LaPt2As2 (P4/nmm) | r2SCAN meta-GGA | formation energy per atom: -1.03 eV per atom
LaBiSe<sub>3</sub> (R3m) | GGA-PBE | formation energy per atom: -1.13 eV per atom
BaRuPtAs<sub>2</sub> (I4/mmm) | r2SCAN meta-GGA | formation energy per atom: -0.80 eV per atom
FrFeSn<sub>2</sub>O<sub>6</sub> (P-31m) | r2SCAN+U | formation energy per atom: -1.84 eV per atom
half-Heusler MgCuBi | r2SCAN meta-GGA | formation energy per atom: -0.15 eV per atom
LiY<sub>2</sub>H<sub>6</sub> (Immm) | r2SCAN meta-GGA | formation energy per atom: -0.59 eV per atom
Y<sub>2</sub>O<sub>2</sub>(TeO<sub>3</sub>) (P2<sub>1</sub>) | GGA-PBE | formation energy per atom: -2.63 eV per atom
RbCo<sub>2</sub>F<sub>6</sub> (Imma) | r2SCAN+U | formation energy per atom: -2.46 eV per atom
Re<sub>6</sub>BeB<sub>2</sub> (P6<sub>2</sub>22) | r2SCAN meta-GGA | formation energy per atom: -0.28 eV per atom
BaSc<sub>2</sub>S<sub>4</sub> (P2<sub>1</sub>/m) | r2SCAN+rVV10 | formation energy per atom: -2.32 eV per atom
CsTi<sub>2</sub>Cl<sub>9</sub> (R3m), spin-restricted | GGA-PBE | formation energy per atom: -1.74 eV per atom
Cs2MoO4 (Cmcm) | GGA-PBE | formation energy per atom: -2.14 eV per atom; vs measured: Cs2MoO4 (Pnma): formation enthalpy -1510 kJ/mol (298 K, thermochemical tables)
PtIn2Te4 (I4/m) | r2SCAN meta-GGA | formation energy per atom: -0.41 eV per atom
V<sub>2</sub>F<sub>5</sub> (C2/c) | r2SCAN+U | formation energy per atom: -3.06 eV per atom
Ba2MnReO6 (Fm-3m) | GGA-PBE | formation energy per atom: -2.19 eV per atom
Li<sub>8</sub>GdCu (P4mm) | r2SCAN meta-GGA | formation energy per atom: 0.00 eV per atom
Ba2La2Cu2HgSiO10 (Fmm2) | r2SCAN meta-GGA | formation energy per atom: -2.39 eV per atom
SrEuSiO<sub>4</sub> (Cmcm) | r2SCAN meta-GGA | formation energy per atom: -3.20 eV per atom
BaMg2P2 (I4/mmm) | LAK | formation energy per atom: -1.06 eV per atom
Y<sub>2</sub>SnSe<sub>5</sub> (P2<sub>1</sub>/m) | r2SCAN+rVV10 | formation energy per atom: -1.42 eV per atom
NaTlTe<sub>2</sub> (I-42d) | GGA-PBE | formation energy per atom: -0.40 eV per atom
rubidium perchlorate (RbClO<sub>4</sub>) (P4<sub>2</sub>/nmc) | r2SCAN meta-GGA | formation energy per atom: -0.71 eV per atom; vs measured: RbClO4 (Pnma): formation enthalpy -103.87 kcal/mol (298 K)
chromium(II,III) fluoride (Cr<sub>2</sub>F<sub>5</sub>) (C2/m) | r2SCAN+U | formation energy per atom: -2.85 eV per atom
Ba<sub>3</sub>Mn<sub>5</sub>O<sub>8</sub> (P1) | r2SCAN+U | formation energy per atom: -2.28 eV per atom
LiCo<sub>2</sub>FeS<sub>4</sub> (C2) | r2SCANh | formation energy per atom: -0.85 eV per atom
Cs<sub>2</sub>CoO<sub>3</sub> (Cmcm) | r2SCAN meta-GGA | formation energy per atom: -1.45 eV per atom
KTaS5 (P21) | r2SCAN+rVV10 | formation energy per atom: -0.81 eV per atom
NaBrO3 (P213) | GGA-PBE | formation energy per atom: -0.57 eV per atom; vs measured: formation enthalpy -334.1 kJ/mol, or -0.6925 eV/atom (298.15 K, National Bureau of Standards evaluation of thermochemical measurements)
Rb<sub>2</sub>PtS<sub>7</sub> (P2<sub>1</sub>/m) | r2SCAN+rVV10 | formation energy per atom: -0.53 eV per atom
GdRh<sub>5</sub>Cd<sub>3</sub>B (P2/m) | r2SCAN meta-GGA | formation energy per atom: -0.37 eV per atom
ZrTaOsIr (Cmcm) | GGA-PBE | formation energy per atom: -0.61 eV per atom
Cs<sub>2</sub>ZnCl<sub>2</sub>F<sub>2</sub> (Pnma) | r2SCAN+rVV10 | formation energy per atom: -2.42 eV per atom